DFT results

Crystal & Symmetry & Case & Theory & Theoretical band gap E$_g$ [eV] & observed \\
\hline
NiSe & P4/nmm & sheet, 4 layers & DFT-LDA & 0.00 & - \\
Zn$_2$NCl & P3m1, trigonal & 2D sheet, 2L & PBE+D3(BJ) & 0.00 & bulk Zn2NCl (Pna21): band gap 3.21 eV \\
Y2PtZn & P4/mmm & (110) surface, 7.5 Å film & DFT (PBEsol) & 0.00 & - \\
Zr$_2$HfS$_6$ & P$\bar{3}$m1, trigonal & (11$\bar{2}$0) surface plane, film 7.0 angstroms in thickness & DFT-LDA & 0.66 & - \\
Zn$_2$MgS$_2$Se & I$\bar{4}$m2, tetragonal & (100) surface plane, film 4.0 angstroms in thickness & HSE06@PBE & 3.69 & - \\
potassium yttrium tetrafluoride & R$\bar{3}$m, rhombohedral & (11$\bar{2}$0) surface plane, film 10.1 angstroms in thickness & PBE0 & 8.94 & - \\
aluminum orthophosphate & P2$_1$, monoclinic & (001) surface plane, film 9.0 angstroms in thickness & DFT (PBE) & 3.75 & bulk AlPO4 (phase not stated): optical gap 8.1 eV \\
indium monobromide & Cmcm, orthorhombic & - & DFT (PBEsol) & 0.64 & band gap 2.13 eV (an indirect exciton gap, at 2 K, by wavelength-modulated absorption, on a single crystal) \\
Lu$_2$LaCs$_3$S$_6$ & C2/m, monoclinic & - & PBE+D3(BJ) & 2.23 & - \\
NaCl-type yttrium monoselenide & - & (001) surface plane, film 14.2 angstroms in thickness & DFT (PBE) & 0.00 & bulk YSe (Fm-3m): band gap 0 eV (a metal, no gap) \\
Ga$_2$In$_3$Al$_5$As$_{10}$ & Pm, monoclinic & - & HSE06 hybrid DFT & 1.47 & - \\
aluminium oxide & - & (0001)-oriented slab, ~9 Å thick & HSE06@PBE & 6.53 & - \\